Simulation summary

Calculations on Cs2AgGaCl6 (space group No. 225) with HSE06 yield a theoretical minimum direct band gap of 2.150 eV.
With PBE, we obtain for Rb2FBr (space group P4/mbm) (-0.5% uniaxial strain along [100]) (remark: doubtful) a directional harmonic mean hole mass ⟨1/m_h*⟩⁻¹ of 1.120 m_e.
With PBE, we obtain for KSnO3 (space group No. 99) a N(E) within ~0.2 eV of E_F of 0.985 states/eV per atom.
Calculations on Sn2SSeTe2 (space group Cm) with rVV10 yield a heat of formation of -0.15 eV/atom.
Calculations on InSbS3 (space group No. 12) with PBEsol yield a conduction-band effective mass of 0.36 m_e.
Calculations on Fe3Se4 (space group No. 12) (magnetic ordering: ferromagnetic) with r²SCAN yield a net magnetic moment μ of 0.62 μ_B/atom. In the lab, Fe3Se4 (ordered NiAs type, C2/m) shows a saturation moment per atom of 0.0986 μB.
Calculations on α-Ti with PBEsol yield a crystallographic density D_x of 4.740 g/cm^3, a mean nearest-neighbor separation of 2.845 Å, a lattice parameter a of 2.901 Å, a length of lattice vector c of 4.600 Å and a Ti-site bond length averaged over the 12 nearest neighbours of 2.873 Å. As measured, it has a density of 4.5 g/cm³ (α, hexagonal) and a = 2.95, c = 4.71 Å (hcp).
With GFN1-xTB (tight binding), we obtain for ordered Ge0.2Si0.8 (space group No. 160) (under biaxial strain of +0.75% in the (0001) plane) a theoretical bandgap of 0.41 eV. In the lab, Ge0.2Si0.8 (alloy, amorphous) shows an optical gap of 1.62 eV (film, hydrogenated (a-Si1-xGex:H), glow discharge).
Calculations on Sc5In2N7 (space group No. 166) with r²SCAN yield a conduction-band effective mass of 0.53 m_e.
With MACE-MPA-0 (machine-learned potential), we obtain for Cu2GeHfO4 (space group No. 164) an atomic volume of 13.2 Å3/atom.
With PW91, we obtain for PbBPF10 (space group No. 189) a conduction-band effective mass of 1.26 m_e.
With PBEsol, we obtain for WS3 (space group No. 130) a directional harmonic mean hole mass ⟨1/m_h*⟩⁻¹ of 1.634 m_e.
Calculations on ZrNi2 (space group No. 227) with PBEsol yield a N(E) within ~0.2 eV of E_F of 1.021 states/eV per atom.
Calculations on BaLaCo2O6 (space group P4/mmm) (+1% biaxial strain in the (001) plane) with MACE-MPA-0 (machine-learned potential) yield a strain energy E_s of 0.868 meV atom⁻¹ and a mean biaxial stress (tension positive) of 1.106 GPa.
With PBEsol, we obtain for wurtzite ZnO (space group No. 186) (under biaxial strain of -0.75% in the (0001) plane) an atomic volume of 11.7 Å3/atom. As measured, unstrained ZnO (P63mc) has a volume of 11.90 Å³/atom (293 K, diffraction).
With PBEsol, we obtain for Li2TaNbO6 (space group No. 38) a transverse acoustic velocity v_T in polycrystalline form of 1.821 km s⁻¹ and a Debye characteristic temperature from elastic data of 255.4 K.
With PBEsol, we obtain for cubic Mn3Ga (space group No. 225) (+3% uniaxial deformation along [110]) a net magnetic moment μ of 0.01 μ_B/atom. In experiments on Mn3Ga (cubic D0_3, Fm-3m), the saturation moment per atom is 0.133 μB (film, 300 K, on V-buffered MgO, possible atomic disorder).
Calculations on TiSiC2 (space group No. 156) (ordering with P3m1 symmetry, 25% of pairs unlike) with r²SCAN yield a theoretical bandgap of 1.37 eV.
Calculations on Y3Sc2BN6 (space group No. 156) with PBE yield a crystallographic density D_x of 5.170 g/cm^3, a mean nearest-neighbor separation of 2.268 Å, a lattice parameter a of 3.286 Å, a length of lattice vector c of 15.51 Å and a B-site bond length averaged over the 6 nearest neighbours of 2.107 Å.
With PBE, we obtain for Ba2Ti2N3F3 (space group Cm) an atomic volume of 15.2 Å3/atom.
With PBE, we obtain for Li3SrGaTe4 (space group P-43m) (remark: without LO-TO splitting) a highest optical phonon frequency at Γ of 357 cm^-1.
Calculations on MgBr2 (space group No. 194) with PBEsol yield a crystallographic density D_x of 3.283 g/cm^3, a mean nearest-neighbor separation of 2.582 Å, a lattice parameter a of 4.596 Å, a length of lattice vector c of 10.18 Å and a first-shell ⟨d⟩ at the Br site of 2.610 Å. As measured, MgBr2 (trigonal, P-3m1) has a density of 3.72 g/cm³.
Calculations on TiWO5 (space group No. 26) (+2.25% [001]/[010] shear strain) with PBEsol (remark: doubtful: the cell may not be fully relaxed) yield a conduction-band effective mass of 0.99 m_e.
Calculations on InLiMn2O4 (space group No. 25) with SevenNet-0 (machine-learned potential) yield a min. optical phonon freq. at Γ (imag. as negative) of 73.44 cm^-1.
Calculations on MnIn2O4 (space group Fd-3m) (+1.5% biaxial strain in the (001) plane, other dimensions held) with AM05+U yield a net magnetic moment μ of 0.00 μ_B/atom.
Calculations on KLaHf2O6 (space group Amm2) (at 2 GPa) with PBEsol yield an atomic volume of 13.5 Å3/atom.
With PBE, we obtain for ZrN (space group No. 194) an incompressibility of 242 GPa. In the lab, ZrN (cubic rocksalt, Fm-3m) shows a bulk modulus of 249 GPa.
Calculations on Ru3Rh (space group No. 221) (under biaxial strain of +1% in the (110) plane) with PBEsol yield a crystallographic density D_x of 12.41 g/cm^3, a mean nearest-neighbor separation of 2.651 Å, a shortest Ru nearest-neighbour distance of 2.651 Å, a first-shell Ru bond distance (max.) of 2.692 Å and a lattice strain Δd/d_0 of the (110) planes of -0.526 %.
With SevenNet-l3i5 (machine-learned potential), we obtain for PbTiO2S (space group No. 123) a heat of formation of -1.72 eV/atom.
Calculations on MgV2O6 (space group No. 225) with PBE yield a heat of formation of -2.08 eV/atom. Experimentally, MgV2O6 (C2/m) has a formation enthalpy of -2208.3 kJ/mol (298 K).
With PBEsol, we obtain for WRu3O8 (space group No. 12) (under biaxial strain of -3% in the (010) plane) a lattice parameter a of 9.196 Å, a lattice constant b of 5.997 Å, a length of lattice vector c of 4.596 Å, a crystallographic density D_x of 8.059 g/cm^3, a mean nearest-neighbor separation of 1.945 Å and a shortest O nearest-neighbour distance of 1.939 Å.
Calculations on a 2D sheet of TlI with MACE-MPA-0 (machine-learned potential) yield a heat of formation of -0.78 eV/atom.